Computed values

1. BaMgO2 in No. 152: vdW-DF3-opt1 cell volume per atom 16.9 Å³/atom
2. Mg2Zn3O5 in No. 139: MACE-MPA-0 (machine-learned potential) cell volume per atom 10.0 Å³/atom
3. ZrSi3C4 in No. 115: DFT (r2SCAN) cell volume per atom 11.7 Å³/atom
4. low cristobalite (SiO2): DFT (r2SCAN) cell volume per atom 14.4 Å³/atom; vs experiment: volume = 14.40 Å³/atom (338 K, diffraction)
5. Hf3S4Te2 in No. 12, (100) biaxial strain, ε = -2%: rVV10 cell volume per atom 26.4 Å³/atom
6. LaRhP in No. 109: optB88-vdW cell volume per atom 20.9 Å³/atom
7. Sr3Bi2Se6 in R-3m: r2SCAN+D3(BJ)-ATM cell volume per atom 29.9 Å³/atom
8. MgCu2GeTe4 in No. 121, (001) biaxial strain, ε = +1.5%: DFT (r2SCAN) cell volume per atom 28.8 Å³/atom
9. Hf2PdSi2 in Immm: PET-OMat-S (machine-learned potential) cell volume per atom 16.7 Å³/atom
10. Pb4SeTe3 in No. 166: DFT (PBEsol) cell volume per atom 32.1 Å³/atom
11. CaMgO2 in No. 129: optB88-vdW cell volume per atom 12.8 Å³/atom
12. CsAgMgTe2 in No. 119, +1.5% [100] uniaxial strain: PBEsol+D3(BJ)-ATM cell volume per atom 30.3 Å³/atom
13. CsK2Au3Br6 in C2/m: DFT (PBEsol) cell volume per atom 47.4 Å³/atom
14. HfZr2SiO8 in No. 121, under 15 GPa: MACE-MPA-0 (machine-learned potential) cell volume per atom 10.4 Å³/atom
15. CaAuAgSi2 in No. 22: PET-MAD-S 1.6 (machine-learned potential) cell volume per atom 18.9 Å³/atom
16. In3AlN4 in No. 215: DFT (r2SCAN) cell volume per atom 14.1 Å³/atom